With DFT (PBE), we obtain for Mg<sub>2</sub>TiCrO<sub>6</sub> (No. 123) a formation energy per atom of -2.17 eV atom⁻¹.

Calculations on RbZn<sub>4</sub>As<sub>3</sub> (No. 123) (uniaxial [110] strain of -1.6%) with rev-vdW-DF2 yield an average volume per atom of 22.8 Å^3/atom. Measurements on unstrained RbZn4As3 (P4/mmm) find a volume of 22.52 Å³/atom (200 K, diffraction).